Computed values

PBE gives A15 V3Pt (Pm-3n) (+2% uniaxial strain along [001]) a calculated VBM–CBM gap of 0.00 eV. In experiments on unstrained V3Pt (Pm-3n), the band gap is 0 eV (a metal, no gap).

LDA gives WC-type NbN (P-6m2) (-1% uniaxial strain along [0001]) a calculated VBM–CBM gap of 0.00 eV. In the lab, unstrained NbN (phase not stated) shows a band gap of 0 eV (a metal, no gap).